Calculations on γ-magnesium orthogermanate with DFT-r2SCAN yield a volume of 10 Å³/atom. When it is measured, the volume is 10.01 Å³/atom (diffraction).
Calculations on ZrCuPdAl [#216] with DFT (LDA) yield a volume of 15 Å³/atom.
Calculations on cubic titanium disulfide [#227] with GFN1-xTB (tight binding) yield a volume of 19 Å³/atom. As measured, TiS2 (C2/m) has a volume of 39.12 Å³/atom (diffraction).
With DFT-HSE06, we obtain for In3Al2P4Sb [Imm2] (+1.6% uniaxial strain along [100]) a volume of 25 Å³/atom.
Calculations on ordered Ba0.5Ca0.5InAlTe4 [#89] with DFT-PBEsol yield a volume of 34 Å³/atom.
Calculations on Sc3NiCu2 [#65] with PET-OMat-S (machine-learned potential) yield a volume of 17 Å³/atom.
Calculations on Pt2AgGa [#123] with LAK yield a volume of 16 Å³/atom.
With DFT-r2SCAN, we obtain for ordered La3CuSi0.5Ge0.5Se7 [#143] (-1.2% strain applied along the [1-100] axis) a volume of 26 Å³/atom.